DFT results

1. CuAl2-type CrSb2 (space group I4/mcm), spins alternating (001) planes: rSCAN net magnetic moment μ 0.00 μB/atom; vs observed: CrSb2 (I4/mcm): saturation moment per atom = 0.4 μB (saturation moment)
2. tetragonal Fe₆CoPdNi₂ (space group P4mm), ε_[100] = +1.5%, uniaxial: PBEsol net magnetic moment μ 1.91 μB/atom
3. tetragonal K₂NiF₄ (potassium tetrafluoronickelate) (space group I4/mmm): LDA (remark: not the ground state) net magnetic moment μ 0.29 μB/atom
4. tetragonal MnFe₃PdNi₃ (space group P4mm), under uniaxial strain of +1% in the [110] direction, other dimensions fixed: PBE net magnetic moment μ 1.77 μB/atom
5. Zr11VO24 (space group Pmm2), +3% biaxial strain in the (001) plane: HSEsol net magnetic moment μ 0.03 μB/atom
6. rhombohedral FeNiO₃ (space group R-3): PBEsol net magnetic moment μ 0.00 μB/atom
7. monoclinic VHfS₄ (space group C2/m): LDA net magnetic moment μ 0.00 μB/atom
8. orthorhombic AgCoHfF₇ (space group Cmcm): r²SCAN net magnetic moment μ 0.30 μB/atom
9. monoclinic Mg₂MnSe₃ (space group C2/m): LDA net magnetic moment μ 0.00 μB/atom
10. monoclinic VBrCl (space group Cm), ε_[100] = -0.5%, uniaxial: PBE+D3(BJ) net magnetic moment μ 0.00 μB/atom
11. layered perovskite Sr₂VO₄: HSE06 net magnetic moment μ 0.14 μB/atom
12. tetragonal Mn₆InGaC₂ (space group P4/mmm), (001) plane strained biaxially by +3%, remaining dimensions unchanged: PBE net magnetic moment μ 1.27 μB/atom
13. monoclinic LiAgMn₂F₆ (space group P2₁/m): r²SCAN net magnetic moment μ 0.00 μB/atom
14. hexagonal CoCu (space group P6₃/mmc), ε_[1-100] = +1.6%, uniaxial: PBE net magnetic moment μ 0.78 μB/atom
15. spinel copper thiochromite: PBE net magnetic moment μ 0.72 μB/atom; vs observed: saturation moment per atom = 0.71 μB (spinel)
16. PtNi2 (space group I4/mmm): PBE net magnetic moment μ 0.55 μB/atom